Computed values

When Ga5AlPAs5 in P3m1 (+0.5% uniaxial strain along [1-100]) is calculated with GFN1-xTB (tight binding), the volume is 23.4 Å³/atom.
We ran GGA-PBEsol on Hg5S4Se in R3m and found that its volume is 26.2 Å³/atom.
We ran PET-OMAD-S (machine-learned potential) on PtNiSi2 in Pmn2_1 (biaxially strained by -3.6% in the (010) plane) and found that its volume is 13.1 Å³/atom.
When HfVCSi in R3m is calculated with GGA-PBEsol, the volume is 13.3 Å³/atom.
We ran GGA-PBEsol on B4 MgS (relaxed from Cmc2_1) and found that its volume is 22.5 Å³/atom. Measurements on MgS (Fm-3m) find a volume of 17.61 Å³/atom (diffraction).
When Sn2Ge3Te5 in Cm (+1.6% biaxial strain in the (001) plane) is calculated with PET-MAD-S 1.6 (machine-learned potential), the volume is 29.7 Å³/atom.
We ran GGA-PBEsol on PbSn5C6 in P3m1 and found that its volume is 16.2 Å³/atom.
When Hf5Zr2N7 in C2/m (at 6 gigapascals) is calculated with PET-OMAD-S (machine-learned potential), the volume is 11.2 Å³/atom.
When Cd4Se3Te in P3m1 is calculated with bond-order (force field), the volume is 29.0 Å³/atom.
When In4GaAlN6 in Cm (ε_[001] = +2%, uniaxial) is calculated with GFN1-xTB (tight binding), the volume is 15.7 Å³/atom.
We ran PBE+U on V2CrMnO6 in P2_1/m and found that its volume is 10.4 Å³/atom.
When rock-salt HfN is calculated with DFT-LDA, the volume is 11.1 Å³/atom. Experiment gives it a volume of 11.53 Å³/atom (diffraction).
When Co2TiAg in Pmm2 is calculated with EAM (force field) (remark: doubtful: it relaxed to a cell whose proportions differ from the given one's by over 8%), the volume is 14.5 Å³/atom.
We ran GFN1-xTB (tight binding) on alpha-Ti in P63/mmc and found that its volume is 18.3 Å³/atom. Experiment gives Ti (P63/mmc) a volume of 17.66 Å³/atom (diffraction).
We ran GFN1-xTB (tight binding) on Ga2PAs in Cm (ε_[001] = +0.8%, uniaxial) and found that its volume is 23.3 Å³/atom.
When SiO2 in C2/c is calculated with DFT-LDA, the volume is 14.0 Å³/atom. Experimentally, it has a volume of 17.22 Å³/atom (diffraction).
When Ag3Cd in P6_3/mmc is calculated with GGA-PBE, the volume is 18.2 Å³/atom.
When Co4GeSi in P-6m2 (at 2.5 gigapascals) is calculated with GGA-PBEsol, the volume is 10.7 Å³/atom.
When SbCoO3 in P4mm (at 6 gigapascals) is calculated with GGA-PBEsol, the volume is 10.4 Å³/atom.
When W2Nb in I4/mmm is calculated with GGA-PBEsol, the volume is 16.2 Å³/atom.
We ran PET-OMAD-S (machine-learned potential) on SnGe in Imm2 and found that its volume is 28.6 Å³/atom.
When CoPtPd2Si4 in Pm (ε_[010] = -2%, uniaxial) is calculated with MACE-MPA-0 (machine-learned potential), the volume is 14.1 Å³/atom.
When Pb2LaNbO6 in Pmm2 is calculated with GGA-PBE, the volume is 18.4 Å³/atom.
When ZrVCSn in P3m1 is calculated with DFT-LDA, the volume is 18.4 Å³/atom.